DFT results

Q: What does HSE06 give for tetragonal Zn4S3Te (P-4m2, #115)?
A: The theoretical largest gap near E_F is 2.126 eV and the theoretical gap between the highest occupied and lowest unoccupied levels is 2.126 eV.

Task: estimate the r2SCANh result for Pb substituting for In (site 3 of 3) in In6AlP7 (C2) (1 in 12) (remark: doubtful: the moment doesn't fit the electron count, so bands are partly filled on this k-mesh).
Answer: theoretical largest gap near E_F 0.737 eV, theoretical gap between the highest occupied and lowest unoccupied levels 0.000 eV, M_tot per cell 0.750 μB and largest single-site spin moment (m_max) 0.111 μB

Q: What does rev-vdW-DF2 give for monoclinic Na2In2SiS6 (Cc, #9)?
A: The theoretical largest gap near E_F is 2.234 eV and the theoretical gap between the highest occupied and lowest unoccupied levels is 2.234 eV.
When it is measured, the band gap is 3.27 eV (monoclinic).

Q: What does r2SCAN+rVV10 give for Zn substituting for Sb (site 1 of 2) in GeSb2Te4 (R3m) (1 in 8)?
A: The theoretical largest gap near E_F is 0.258 eV and the theoretical gap between the highest occupied and lowest unoccupied levels is 0.000 eV.

Task: estimate the r²SCAN result for neutral interstitial Cu in tetragonal Cs2SrMgBi2 (P-4m2, #115) (supercell of 24 atoms).
Answer: theoretical largest gap near E_F 0.837 eV and theoretical gap between the highest occupied and lowest unoccupied levels 0.000 eV

Task: estimate the HSE12 result for a Pb-for-In substitution in monoclinic In2HfSiO7 (Cm, #8) (sublattice concentration 1/6).
Answer: theoretical largest gap near E_F 1.987 eV, theoretical gap between the highest occupied and lowest unoccupied levels 1.502 eV, M_tot per cell 1 μB and largest single-site spin moment (m_max) 0.266 μB

Q: What does B1WC give for monoclinic LaTaO4 (P21/c)?
A: The theoretical largest gap near E_F is 4.843 eV and the theoretical gap between the highest occupied and lowest unoccupied levels is 4.843 eV.

Q: What does PBEsol give for an Au-for-Ga substitution in chalcopyrite CuGaS2 (I-42d, #122) (dopant: Au, 25%)?
A: The theoretical largest gap near E_F is 0.473 eV and the theoretical gap between the highest occupied and lowest unoccupied levels is 0.000 eV.
When undoped CuGaS2 (chalcopyrite, I-42d) is measured, the band gap is 2.5 eV (298 K).

Q: What does HSE12s give for tetragonal AgGa2AsSe2 (I-4m2, #119)?
A: The theoretical largest gap near E_F is 0.987 eV and the theoretical gap between the highest occupied and lowest unoccupied levels is 0.987 eV.

Q: What does B3PW91 give for rhombohedral Ba2LaRuO6 (R-3, #148) (remark: not the ground state)?
A: The theoretical largest gap near E_F is 2.423 eV, the theoretical gap between the highest occupied and lowest unoccupied levels is 2.423 eV and the largest single-site spin moment (m_max) is 2.157 μB.
In experiments on Ba2LaRuO6 (P-1), the ordered moment is 1.96 μB (powder, for Ru, neutron diffraction).

Q: What does DD-RSH-CAM give for Sr4P2ClBr (P2/m)?
A: The theoretical largest gap near E_F is 2.809 eV and the theoretical gap between the highest occupied and lowest unoccupied levels is 2.809 eV.

Q: What does PBEsol give for LiCd2GaS4 (I-42m)?
A: The theoretical largest gap near E_F is 1.962 eV and the theoretical gap between the highest occupied and lowest unoccupied levels is 1.962 eV.

Q: What does r²SCAN give for an As-for-Te substitution (site 3 of 8) in monoclinic MgCd7Te8 (Cm, #8) (sublattice concentration 1/24)?
A: The theoretical largest gap near E_F is 1.073 eV and the theoretical gap between the highest occupied and lowest unoccupied levels is 0.000 eV.

Q: What does HSE06 give for 15R-SiC?
A: The theoretical largest gap near E_F is 2.891 eV and the theoretical gap between the highest occupied and lowest unoccupied levels is 2.891 eV.
In the lab, it shows a band gap of 3.0 eV (15R, indirect).

Q: What does r²SCAN give for a neutral Cd antisite on the Zn site in tetragonal Mg2CdZn2Se5 (I-4m2, #119) (supercell of 30 atoms)?
A: The theoretical largest gap near E_F is 1.970 eV and the theoretical gap between the highest occupied and lowest unoccupied levels is 1.970 eV.

Task: estimate the DD-RSH-CAM result for a Re-for-Nb substitution in fergusonite GdNbO4 (dopant: Re, 12.5%) (remark: doubtful).
Answer: theoretical largest gap near E_F 3.619 eV
Experimentally, GdNbO4 (C2/c) has an optical gap of 4.93 eV (from a fit that allows for excitons, at an unstated temperature, by diffuse reflectance, on a powder).

Q: What does GFN1-xTB (tight binding) give for a neutral Cu vacancy in BeCu2Cl4 (I-42m) (35-atom cell)?
A: The theoretical largest gap near E_F is 3.432 eV and the theoretical gap between the highest occupied and lowest unoccupied levels is 0.000 eV.

Q: What does vdW-DF-C09 give for Y2TaNbO8 (Cm)?
A: The theoretical largest gap near E_F is 3.435 eV and the theoretical gap between the highest occupied and lowest unoccupied levels is 3.435 eV.

Q: What does HISS give for a neutral missing S atom (next to 2 Mn and 1 Ti) in a sheet of TiMn2S6 (supercell of 27 atoms)?
A: The theoretical largest gap near E_F is 0.794 eV, the theoretical gap between the highest occupied and lowest unoccupied levels is 0.794 eV, the M_tot per cell is 20 μB and the largest single-site spin moment (m_max) is 3.904 μB.

Task: estimate the HSE06 result for tetragonal KNa2AsS4 (I-42m, #121).
Answer: theoretical largest gap near E_F 3.158 eV and theoretical gap between the highest occupied and lowest unoccupied levels 3.158 eV

Task: estimate the r²SCAN result for a Rb-for-K substitution (6-fold site) in cubic K3ReH6 (Fm-3m, #225) (sublattice concentration 1/12) (remark: doubtful: the cells may differ in a second way, such as a distortion that only some of them made, so their differences needn't come from the stated change).
Answer: theoretical largest gap near E_F 1.478 eV

Task: estimate the HSE06 result for a neutral missing Ag atom in tetragonal CsAgO (I4/mmm, #139) (supercell of 36 atoms).
Answer: theoretical largest gap near E_F 2.139 eV, theoretical gap between the highest occupied and lowest unoccupied levels 0.207 eV, M_tot per cell 1 μB and largest single-site spin moment (m_max) 0.421 μB

Task: estimate the HSEsol result for Lu substituting for Y in scheelite-type YVO4 (I41/a) (1 in 8).
Answer: theoretical largest gap near E_F 4.298 eV and theoretical gap between the highest occupied and lowest unoccupied levels 4.298 eV
As measured, YVO4 (I41/amd) has an optical gap of 3.78 eV (at an unstated temperature, by optical absorption, on a single crystal).

Q: What does HISS give for Ca2RuAgO6 (R3)?
A: The theoretical largest gap near E_F is 1.857 eV, the theoretical gap between the highest occupied and lowest unoccupied levels is 1.857 eV and the largest single-site spin moment (m_max) is 1.749 μB.